DFT results

Ga2In6PtO8 (space group Fm-3m) | r²SCAN+rVV10 | net magnetic moment μ: 0.0 μ_B/atom
Na5Sc3Mo2O10 (space group C2/m) | r2SCAN | theoretical direct band gap: 2.10 eV
CsBaCl3 (space group Pnma) | r2SCAN | electronic contribution to the dielectric constant from r2SCAN: 2.65
Ga2Zn2CaSr (space group P-3m1), no spin | r2SCAN | heat of formation: -0.5 eV per atom
Pb3Sr (space group I4/mmm) | LDA | net magnetic moment μ: 0.0 μ_B/atom
CoMn2H7 (space group R-3m) | r2SCAN | transport spin polarization for the optimal current direction: 0.0 % | maximum altermagnetic spin splitting: 0.00 eV | average altermagnetic spin splitting: 0.000 eV
VMnNaF6 (space group P4_2nm) | r²SCAN+U | theoretical E_gap: 1.9 eV
In4Ba5Te4S7 (space group Imm2) | PBE | theoretical E_gap: 1.2 eV [lab value: band gap = 2.13 eV (optical absorption edge)]
CoNaK2Cl6 (space group R-3) | r²SCAN+rVV10 | heat of formation: -1.7 eV per atom
Rb2BeCo2S4 (space group P42/nnm) | r2SCAN | heat of formation: -1.0 eV per atom
SrCrHO2 (space group P4/mmm) | PBE | volume per atom: 11 Å^3/atom
CaP2N4 (space group P2_1) | G0W0 with the Bethe-Salpeter equation (from r²SCAN) | lowest zero-momentum exciton energy EX (G0W0/BSE): 5.97 eV | theoretical Eb of the optical-gap exciton: 0.62 eV
NaNbCl6 (space group C2) | HSE06 | theoretical E_gap: 3.3 eV
Ca2ZrF8 (space group I-42m) | HSE06 | theoretical direct band gap: 8.90 eV
HgLi2K4S4 (space group C2/m) | r²SCAN+rVV10 | net magnetic moment μ: 0.0 μ_B/atom
K3RbCs2Sb2 (space group P-4m2) | r2SCAN | heat of formation: -0.6 eV per atom